First-principles data

Calculations on Cs2RhAgH6 in P-3m1, no. 164 with DFT-r2SCAN yield a V/N of 18.1 Å^3/atom.

With DFT-r2SCAN, we obtain for Sr2Cu3In in Fmmm a V/N of 24.9 Å^3/atom.

With DFT-r2SCAN, we obtain for Ba3Rh2Sn2 in Pbcm, no. 57 a V/N of 30.0 Å^3/atom.

Calculations on Hf3Rh4In in R-3m with DFT-r2SCAN yield a V/N of 17.1 Å^3/atom.

With DFT-r2SCAN, we obtain for RhPd8Pt2 in C2/m, no. 12 a V/N of 14.9 Å^3/atom.

With DFT-r2SCAN, we obtain for Sr2Cu3AgGa4 in P-4m2, no. 115 a V/N of 19.4 Å^3/atom.

With DFT-r2SCAN, we obtain for La8Ir5Cu in I-4, no. 82 a V/N of 26.3 Å^3/atom.

Calculations on La2CuAu3Ge4 in P-4m2 with DFT-r2SCAN yield a V/N of 20.4 Å^3/atom.

With DFT-r2SCAN, we obtain for cubic double perovskite Ba2HoTaO6 a V/N of 15.0 Å^3/atom.

Calculations on Sc5Co4Au in P4/mmm with DFT-r2SCAN yield a V/N of 16.3 Å^3/atom.

Calculations on EuPd2In7 in I4/mmm, no. 139 with DFT-r2SCAN yield a V/N of 23.4 Å^3/atom.

With r²SCAN+rVV10, we obtain for C10H10Cl6N2Pt in Ibam a V/N of 12.3 Å^3/atom.

Calculations on Mn6Co5Ga in Cmmm with DFT-r2SCAN yield a V/N of 12.3 Å^3/atom.

With DFT-r2SCAN, we obtain for Y2VCo16 in R3m, no. 160 a V/N of 12.7 Å^3/atom.

Calculations on RbLaIn2Cl6 in R3, no. 146 with r²SCAN+rVV10 yield a V/N of 32.7 Å^3/atom.

Calculations on Ba8Mn3N8 in C2/m, no. 12 with DFT-r2SCAN yield a V/N of 22.6 Å^3/atom.

With DFT-r2SCAN, we obtain for TiTaMo4 in Cmmm, no. 65 a V/N of 16.0 Å^3/atom.

With r²SCAN+rVV10, we obtain for CsS3 in P-1, no. 2 a V/N of 30.2 Å^3/atom. In experiments on it, the volume is 30.64 Å³/atom (diffraction).

With DFT-r2SCAN, we obtain for MgAu6Ge in P4/mmm, no. 123 a V/N of 17.6 Å^3/atom.

Calculations on PbHgS2 in R-3m, no. 166 with r²SCAN+rVV10 yield a V/N of 32.0 Å^3/atom.

With r²SCAN+rVV10, we obtain for C22H36F8I2N2O2 in P-1, no. 2 a V/N of 9.5 Å^3/atom.

With DFT-r2SCAN, we obtain for TiPt2Cu in Pmmn a V/N of 14.3 Å^3/atom.

With r²SCAN+rVV10, we obtain for In4Ga2Bi3 in P-1, no. 2 a V/N of 26.9 Å^3/atom.

With DFT-r2SCAN, we obtain for La4PdCu in P4/mcc, no. 124 a V/N of 29.1 Å^3/atom.

Calculations on SrNi2In in P6_3/mmc, no. 194 with DFT-r2SCAN yield a V/N of 21.8 Å^3/atom.

With DFT-r2SCAN, we obtain for TlSmMo2O8 in Pbcn, no. 60 a V/N of 16.4 Å^3/atom.

With DFT-r2SCAN, we obtain for CuSbOSe in Pmc2_1, no. 26 a V/N of 18.6 Å^3/atom.

Calculations on Sr6As2PI3 in C2/m, no. 12 with r²SCAN+rVV10 yield a V/N of 35.0 Å^3/atom.

With DFT-r2SCAN, we obtain for BaPdO3 in P63/mmc a V/N of 14.8 Å^3/atom.

With r²SCAN+U, we obtain for Ba2Cr2Ti4O13 in C2/m, no. 12 a V/N of 12.6 Å^3/atom.

With DFT-r2SCAN, we obtain for FePd9Sn2 in P4/mmm, no. 123 a V/N of 15.5 Å^3/atom.

Calculations on CsDyMnS3 in Cmcm, no. 63 with r²SCAN+rVV10 yield a V/N of 27.1 Å^3/atom.